Calculated properties

rhombohedral AlZnPSe (space group R3m) by PET-OMAD-S (machine-learned potential) → volume per atom 21.3 Å³ per atom
tetragonal SnZn2SiN4 (space group I-4), under biaxial strain of +2% in the (001) plane by MACE-MPA-0 (machine-learned potential) → volume per atom 12.4 Å³ per atom
cubic ZnBe3Se4 (space group P-43m), external pressure of 5 GPa by optB88-vdW → volume per atom 17.7 Å³ per atom
orthorhombic RbC (space group Immm) by MACE-MPA-0 (machine-learned potential) → volume per atom 29.3 Å³ per atom
tetragonal Ga3CuP2S2 (space group P-4m2) by r²SCAN → volume per atom 19.4 Å³ per atom
monoclinic Al4NP2As (space group Pm) by TPSSh → volume per atom 18.0 Å³ per atom
orthorhombic TiSi3C4 (space group Amm2), under biaxial strain of -2% in the (001) plane by r²SCAN → volume per atom 10.8 Å³ per atom
rhombohedral GaAlLa2O6 (space group R-3) by vdW-DF3-opt2 → volume per atom 11.4 Å³ per atom
orthorhombic Ge2Sn5Si (space group Cmm2), under biaxial strain of -1.5% in the (001) plane by SevenNet-0 (machine-learned potential) → volume per atom 32.2 Å³ per atom
rhombohedral InCuCaBa (space group R3m) by PBEsol → volume per atom 33.5 Å³ per atom
monoclinic ScGe (scandium monogermanide) (space group P2_1/m) by r²SCAN → volume per atom 19.1 Å³ per atom
monoclinic PbSnSi4C2Ge4 (space group Cm) by r²SCAN → volume per atom 19.9 Å³ per atom
perovskite potassium tantalate, starting from the Pm-3m structure by TM → volume per atom 12.8 Å³ per atom; vs experiment: volume = 12.69 Å³/atom (298 K, diffraction)
orthorhombic Zn2Pt2La (space group Fmmm) by r²SCAN+D3(BJ) → volume per atom 19.1 Å³ per atom
Bi2S2Se (space group Immm) by vdW-DF3-opt2 → volume per atom 29.8 Å³ per atom
tetragonal ScBaP (space group P4/nmm) by MACE-MPA-0 (machine-learned potential) → volume per atom 32.0 Å³ per atom
monoclinic Sn6STe5 (space group C2/m) by optB88-vdW → volume per atom 33.0 Å³ per atom
hexagonal CuAlS2 (copper aluminum disulfide) (space group P6_3/mmc) by LDA → volume per atom 17.8 Å³ per atom; vs experiment: CuAlS2 (I-42d): volume = 18.57 Å³/atom (diffraction)
rhombohedral AlGa4PAs4 (space group R3m), under biaxial strain of -1.5% in the (0001) plane by r²SCAN → volume per atom 21.8 Å³ per atom
rhombohedral CdO (cadmium oxide) (space group R3m), uniaxial strain ∥ [0001]: -2% by PBEsol → volume per atom 16.0 Å³ per atom; vs experiment: unstrained CdO (Fm-3m): volume = 12.94 Å³/atom (diffraction)
trigonal Al2Ga4PSb5 (space group P3m1) by r²SCAN → volume per atom 27.4 Å³ per atom
cubic antiperovskite Ca3GeO (space group Pm-3m), uniaxial strain ∥ [001]: +0.75% by HSE06 → volume per atom 21.1 Å³ per atom; vs experiment: unstrained Ca3GeO (Pm-3m): volume = 21.14 Å³/atom (diffraction)
orthorhombic TaCs2F4 (space group Fmmm) by PET-OMat-S (machine-learned potential) → volume per atom 21.7 Å³ per atom
tetragonal NaTlS (space group P4/nmm) by PBEsol → volume per atom 24.5 Å³ per atom
Au2B (space group P63/mmc) by r²SCAN → volume per atom 14.5 Å³ per atom
cubic MnVNb2 (space group Fm-3m) by MACE-MPA-0 (machine-learned potential) → volume per atom 15.1 Å³ per atom
shirokshinite (Mg2NaKSi4O10F2), uniaxial strain ∥ [100]: -3% by PET-MAD-S 1.6 (machine-learned potential) → volume per atom 11.9 Å³ per atom; vs experiment: unstrained Mg2NaKSi4O10F2 (C2/m): volume = 12.02 Å³/atom (diffraction)
Ag (space group Fm-3m) by r²SCAN+D4 → volume per atom 17.1 Å³ per atom; vs experiment: volume = 16.87 Å³/atom (diffraction)
orthorhombic La4O4TeS (space group Cmmm), under biaxial strain of +1.6% in the (100) plane by r²SCAN → volume per atom 21.7 Å³ per atom
merenskyite (palladium ditelluride) by SevenNet-l3i5 (machine-learned potential) → volume per atom 25.3 Å³ per atom; vs experiment: volume = 23.90 Å³/atom (113 K, diffraction)
hexagonal Zr2S (space group P6_3/mmc), uniaxial strain ∥ [0001]: -1.5% by OFR2 → volume per atom 19.9 Å³ per atom
CuAl2BiSe2 (space group I-4m2) by PBEsol → volume per atom 24.6 Å³ per atom